We ran PET-OMAD-S (machine-learned potential) on trigonal TiTaW<sub>2</sub>N<sub>4</sub> (space group #156) (remark: without LO-TO splitting) and found that its top zone-centre optical mode is 712 cm⁻¹.
We ran rVV10 on monoclinic Al<sub>4</sub>B<sub>4</sub>N<sub>7</sub>P (space group #6) and found that its computed VBM–CBM gap is 0.39 eV.
We ran PET-OMat-S (machine-learned potential) on cubic ordered Mo<sub>3</sub>Ga<sub>0.5</sub>Al<sub>0.5</sub> (space group #200) (remark: without LO-TO splitting) and found that its top zone-centre optical mode is 338 cm⁻¹.
When orthorhombic TiMoRu<sub>2</sub>Si<sub>2</sub> (space group #26) is calculated with DFT (LDA), the mean density of states in a window of roughly ±0.4 eV centred on E<sub>F</sub> is 0.740 states/eV per atom.
We ran PET-OMat-S (machine-learned potential) on paramelaconite (Cu<sub>4</sub>O<sub>3</sub>) (ε<sub>biax</sub> = -3% in the (001) plane) and found that its atomic volume is 11.9 Å^3/atom. When unstrained Cu4O3 (I41/amd) is measured, the volume is 12.09 Å³/atom (diffraction).
When PtPd5Si3 (space group Amm2) (+2.25% uniaxial strain along [001]) is calculated with DFT-PBEsol, the mean density of states in a window of roughly ±0.2 eV centred on E<sub>F</sub> is 0.203 states/eV per atom.
We ran DFT-PBEsol on orthorhombic Ni<sub>5</sub>AuSn<sub>2</sub> (space group #38) and found that its atomic volume is 13.4 Å^3/atom.
We ran DFT (LDA) on HfZrO4 (space group P-4m2) and found that its conduction-band effective mass is 0.83 m_0.
We ran DFT (LDA) on trigonal InBPAs (space group #156) (ε<sub>biax</sub> = -0.8% in the (10-10) plane) and found that its atomic volume is 18.3 Å^3/atom.
When orthorhombic ordered GaP<sub>0.5</sub>As<sub>0.5</sub> (space group #35) (-3% uniaxial strain parallel to [100]) is calculated with HSE06@PBE, the computed VBM–CBM gap is 1.71 eV. When unstrained GaP0.5As0.5 (alloy, F-43m) is measured, the band gap is 2.05 eV.
We ran PBE+U on Ba2MnSO6 (space group Fm-3m) and found that its enthalpy of formation is -2.26 eV per atom.
When Ge3SiO8 (space group P2/m) (+1% biaxial strain in the (100) plane) is calculated with PET-MAD-S 1.6+D3(BJ) (machine-learned potential), the energy difference ΔE with respect to the unstrained lattice is 2.623 meV/atom and the mean in-plane normal stress in the tension-positive convention is 4.687 GPa.
We ran SevenNet-l3i5+D3(BJ) (machine-learned potential) on rhombohedral InLiH<sub>2</sub>F<sub>2</sub> (space group #160) (remark: without LO-TO splitting) and found that its top zone-centre optical mode is 1865 cm⁻¹.
When monoclinic ordered Si<sub>0.5</sub>Ge<sub>2.5</sub>P<sub>4</sub> (space group #6) is calculated with PET-MAD-S 1.6 (machine-learned potential) (remark: without LO-TO splitting), the top zone-centre optical mode is 507 cm⁻¹.
We ran DFT (LDA) on tetragonal AlBN<sub>2</sub> (space group #115) (+2.4% shear, axes [100] and [001]) and found that its energy difference ΔE with respect to the unstrained lattice is 3.127 meV/atom and its σ<sub>shear</sub> is 5.276 GPa.
We ran DFT-PBEsol on trigonal AuIn<sub>2</sub> (space group #164) and found that its Θ<sub>D</sub> (elastic) is 138.5 K. In the lab, AuIn2 (Fm-3m) shows a Debye temperature of 187 K.
When stishovite (silica) (+1.2% shear, axes [001] and [100]) is calculated with HSE06@PBE, the computed E<sub>g</sub>^dir is 7.155 eV. In the lab, unstrained SiO2 (P42/mnm) shows an optical gap of 8.75 eV (single crystal, 290 K, optical absorption threshold).
When orthorhombic PtNi<sub>3</sub> (space group #65) (+4.5% shear, axes [010] and [100]) is calculated with DFT-PBE, the mean density of states in a window of roughly ±0.2 eV centred on E<sub>F</sub> is 1.589 states/eV per atom, the spin polarisation of the electronic states near the Fermi level is -70.81 %, the maximum atom-resolved spin moment is 0.816 Bohr magnetons, the energy difference ΔE with respect to the unstrained lattice is 9.907 meV/atom and the σ<sub>shear</sub> is 5.682 GPa.
When rhombohedral PbSnSe<sub>2</sub> (space group #166) is calculated with DFT-PBEsol, the lattice parameter a is 4.259 Å, the c-axis length is 20.89 Å, the crystal density is 7.343 g/cm^3 and the average distance from each atom to its closest neighbor is 2.997 Å.
When AgNiAl2 (space group R3m) is calculated with DFT (r2SCAN), the mean density of states in a window of roughly ±0.2 eV centred on E<sub>F</sub> is 0.448 states/eV per atom and the average Fermi velocity is 5.625 10⁵ m/s.
When L21 TiCo<sub>2</sub>Mn is calculated with rSCAN (remark: doubtful), the mean density of states in a window of roughly ±0.2 eV centred on E<sub>F</sub> is 0.358 states/eV per atom, the average Fermi velocity is 3.978 10⁵ m/s, the spin polarisation of the electronic states near the Fermi level is 78.77 % and the maximum atom-resolved spin moment is 3.285 Bohr magnetons.
When InGaSb2 (space group P3m1) is calculated with DFT (LDA), the enthalpy of formation is -0.10 eV per atom.
We ran DFT-PBEsol on monoclinic zirconia (ε<sub>biax</sub> = -1.5% in the (001) plane) and found that its computed E<sub>g</sub>^dir is 3.705 eV. In the lab, unstrained ZrO2 (monoclinic, P21/c) shows a smallest direct gap of 5.3 eV (electron energy loss spectroscopy).
We ran DFT (r2SCAN) on rhombohedral TiNbRu<sub>4</sub>Al<sub>2</sub> (space group #166) (ε<sub>biax</sub> = -0.5% in the (0001) plane) and found that its lattice parameter a is 4.294 Å, its c-axis length is 21.24 Å, its crystal density is 8.798 g/cm^3, its average distance from each atom to its closest neighbor is 2.625 Å, its smallest first-neighbour distance of niobium is 2.635 Å and its first-shell Nb bond distance (max.) is 2.656 Å.